Simulation summary

crystal & space group & system & method & remark & result & measured \\
\hline
CuNiTe & F-43m, No. 216 & - & GGA-PBEsol & - & DOS near EF (about ±0.2 eV) 0.501 states/eV per atom; avg. Fermi velocity vF 6.149 10⁵ m/s & - \\
Hf4Al & I4/m & - & WC & - & DOS near EF (about ±0.2 eV) 1.206 states/eV per atom & - \\
C2TiV2 & R-3m, No. 166 & - & HSE & - & formation energy from the elements -0.81 eV/atom & - \\
AgAl2IO3 & Cm, No. 8 & - & GGA-PBEsol & - & formation energy from the elements -1.88 eV/atom & - \\
BaCa3Se4 & P4/mmm & at 2 GPa & HSE & - & calculated VBM–CBM gap 2.73 eV & - \\
Ga3Al2N4As & R3m & - & GGA-PBEsol & - & lowest zone-center optical phonon frequency (negative if imaginary) 37.04 cm⁻¹ & - \\
2H-SnS2 & P-3m1 & - & rev-vdW-DF2 & doubtful: two programs disagree under rev-vdW-DF2 & c-axis lattice thermal conductivity at 300 K 2.150 W/(m K) & SnS2 (P-3m1): thermal conductivity 3.45 W/(m K) (nanostructure, 16 nm, in the basal plane, 295 K, microfabricated thermoelectric measurement platform) \\
BrCoO6Sr & P312, No. 149 & - & GGA-PBEsol & - & Debye temperature ΘD from the average sound velocity 486.9 K & - \\
CoCuSn4 & P4/mmm, No. 123 & - & r²SCAN & - & unit-cell edge length a 4.428 angstrom; length of lattice vector c 6.286 angstrom; D_calc 8.049 g/cc; nearest-neighbor distance averaged over all atoms 2.696 angstrom & - \\
GeSY & P4/nmm, No. 129 & - & GGA-PBEsol & - & volume per atom 20.2 Å³ per atom & - \\
VCu3 & Pm-3m & - & optB88-vdW & - & lowest zone-center optical phonon frequency (negative if imaginary) 145.6 cm⁻¹ & - \\
Pb6S5 & C2/m, No. 12 & - & HISS & - & volume per atom 27.5 Å³ per atom & - \\
Mg5SSe4 & Immm, No. 71 & - & r²SCAN & - & volume per atom 19.8 Å³ per atom & - \\
GeSi2Sn & Pmm2, No. 25 & - & HISS & doubtful & calculated VBM–CBM gap 0.36 eV & - \\
Ge2Si3Sn & I-4m2, No. 119 & 3 GPa & PET-MAD-S 1.6 (machine-learned potential) & - & volume per atom 22.3 Å³ per atom & - \\
Cs3Li2P2Rb & Pm, No. 6 & - & rev-vdW-DF2 & - & volume per atom 34.8 Å³ per atom & - \\
Si2TaZn & P4/mmm, No. 123 & - & GGA-PBEsol & - & volume per atom 14.5 Å³ per atom & - \\
ScRuNiAl & F-43m & - & GGA-PBEsol & - & volume per atom 13.9 Å³ per atom & - \\
MgHfO3 & C2/m & - & r2SCAN+D3(BJ) & - & formation energy from the elements -3.27 eV/atom & - \\
Y6In3PN2 & C2/m & on the lattice of Sc6In3PN2 & DFT-LDA & - & calculated VBM–CBM gap 0.00 eV & - \\
HfPt5 & Cmmm, No. 65 & - & r²SCAN & - & volume per atom 15.9 Å³ per atom & - \\
Cu2HgIn2SSe4 & Cm, No. 8 & - & GGA-PBEsol & - & incompressibility 62 GPa & - \\
GaAl2P2As & Imm2 & - & GGA-PBEsol & - & volume per atom 21.1 Å³ per atom & - \\
HfZr5C3N3 & P3m1 & - & GGA-PBEsol & - & DOS near EF (about ±0.4 eV) 0.261 states/eV per atom; VRH shear modulus G 145.7 GPa; modulus of elasticity (Hill average) 364.4 GPa; C11 461.5 GPa; C12 144.9 GPa; C13 122.9 GPa & - \\